LDA predicts that BiFeO3 [R3m] has a calculated electronic band gap of 0.00 eV.

PBEsol gives Al5 Co2 Mn1 Ni1 Pt1 [Pm] (using the Fe₅Co₂MnPtNi cell parameters) a net magnetic moment μ of 0.11 μ_B/atom.

PBEsol predicts that Mn1 Se1 Te1 [P2₁/c] has a net magnetic moment μ of 0.31 μ_B/atom.

r2SCAN+D3(BJ) predicts that WMoSe2Te2 [P-6m2] (-2.25% biaxial strain in the (0001) plane) has an atomic volume of 22.0 Å3/atom.

optB88-vdW gives a free-standing 2D crystal of stannic selenide a directionally averaged hole effective mass (harmonic mean) of 0.375 m_e.

As measured, unstrained CuCl (P63mc) has a volume of 21.25 Å³/atom (diffraction). LDA gives wurtzite CuCl [P63mc] (+3% biaxial strain in the (0001) plane) an atomic volume of 18.6 Å3/atom.

r2SCAN predicts that Hf1 N5 Nb2 Zr2 [R3m] (P = 12 GPa) has an atomic volume of 11.0 Å3/atom.

PBEsol gives Mn6ZnGeC2 [P4/mmm] a lattice parameter along the a axis of 3.755 angstrom, a unit-cell edge length c of 7.580 angstrom, a mass density of 7.638 g/cm^3, an average nearest-neighbor distance of 2.033 angstrom, a d_min(Zn–first shell) of 2.655 angstrom and a longest Zn–neighbour distance in the first coordination sphere of 2.736 angstrom.